Calculations on CrB-type NbB in Cmcm with optB86b-vdW yield a volume of 11.4 Å³ per atom. Experimentally, it has a volume of 11.39 Å³/atom (diffraction).

With HSEsol, we obtain for rocksalt HfC a volume of 12.3 Å³ per atom.

Calculations on CdI2-type HfTe2 with LAK yield a volume of 34.1 Å³ per atom.

Calculations on K3GdF6 in P21/c with BLYP yield a volume of 20.4 Å³ per atom.

Calculations on Fe2As in P4/nmm with r²SCANh yield a volume of 14.4 Å³ per atom. In the lab, it shows a volume of 13.10 Å³/atom (diffraction).

With SCAN, we obtain for Mn2ZnAs2 in P-3m1 a volume of 18.3 Å³ per atom. Measurements on Mn2ZnAs2 (P-3m1) find a volume of 19.13 Å³/atom (diffraction).

With vdW-DF2, we obtain for CaB6 in Pm-3m a volume of 10.3 Å³ per atom. When CaB6 (Pm-3m) is measured, the volume is 10.21 Å³/atom (diffraction).

With LDA, we obtain for Ti5Ge3 in P63/mcm a volume of 15.2 Å³ per atom. Measurements on it find a volume of 16.06 Å³/atom (diffraction).

With SCAN, we obtain for 3R-ZrCl2 in R3m a volume of 22.1 Å³ per atom. As measured, it has a volume of 21.33 Å³/atom (diffraction).

Calculations on antifluorite Na2S in Fm-3m with AM05 yield a volume of 23.4 Å³ per atom. When Na2S (Fm-3m) is measured, the volume is 23.39 Å³/atom (diffraction).

With rVV10, we obtain for NaB3O5 in P21/c a volume of 11.2 Å³ per atom. Experimentally, NaB3O5 (P21/c) has a volume of 11.12 Å³/atom (diffraction).

Calculations on celestine (SrSO4) in Pnma with MS2 yield a volume of 12.8 Å³ per atom. Experiment gives it a volume of 12.83 Å³/atom (diffraction).